How well do first-principles methods describe rock-salt RbBr (Fm-3m)?

### Density
| source | value | notes |
|---|---|---|
| experiment | 3.35 g/cm³ | cubic, 298 K |
| experiment | 3.359 g/cm³ | rock salt, single crystal, 295 K, X-ray density |
| experiment | 3.4 g/cm³ | - |
| r2SCAN | 3.305 g/cm³ | calculated |
| r2SCAN+rVV10 | 3.42 g/cm³ | calculated |
| HSEsol | 3.43 g/cm³ | calculated |
| PBEsol | 3.421 g/cm³ | calculated |
| PBE | 3.177 g/cm³ | calculated |

### C12
| source | value | notes |
|---|---|---|
| experiment | 4.93 GPa | fcc, single crystal, 300 K, adiabatic, ultrasonic |
| experiment | 4.8 GPa | single crystal |
| experiment | 5.15 GPa | 300 K |
| experiment | 5 GPa | cubic, single crystal, 300 K |
| BLYP | 4.1 GPa | calculated |
| PBE | 4.29 GPa | calculated |
| r2SCAN+rVV10 | 3.5 GPa | calculated |
| HSEsol | 4.3 GPa | calculated |
| LDA | 4.57 GPa | calculated |
| HSE06+D3 | 3.1 GPa | calculated |
| HSE06 | 4.4 GPa | calculated |
| revTPSS | 3.9 GPa | calculated |
| rSCAN | 3.62 GPa | calculated |
| PBEsol | 4.15 GPa | calculated |
| PBE0 | 4.3 GPa | calculated |
| vdW-DF3-opt2 | 3.2 GPa | calculated |
| r2SCAN | 3.8 GPa | calculated |
| vdW-DF-cx | 2.6 GPa | calculated |

### Bulk modulus
| source | value | notes |
|---|---|---|
| experiment | 13 GPa | polycrystal, 298 K |
| experiment | 13.2 GPa | ultrasonic |
| PBEsol | 13.93 GPa | calculated |
| PBEsol, Reuss's bound at 300 K, on the crystal relaxed again in that | 11.7 GPa | calculated |
| PET-OMat, Reuss's bound at 300 K, on a structure that the potential relaxed and DFT didn't | 9.69 GPa | calculated |
| PET-OMAD-S (machine-learned potential) | 12.44 GPa | calculated |
| HSE06 | 12.6 GPa | calculated |
| AFQMC on the volume (with the RPA's size correction and r2SCAN+rVV10's curve) | 15 GPa | calculated |
| BEEF-vdW | 12.1 GPa | calculated |
| r2SCAN+rVV10, Reuss's bound at 300 K | 13.8 GPa | calculated |
| LDA | 18.4 GPa | calculated |
| LAK | 17.4 GPa | calculated |
| PBE | 11.89 GPa | calculated |
| PBE0 | 12.6 GPa | calculated |
| revTPSS | 11.6 GPa | calculated |
| r2SCAN | 14 GPa | calculated |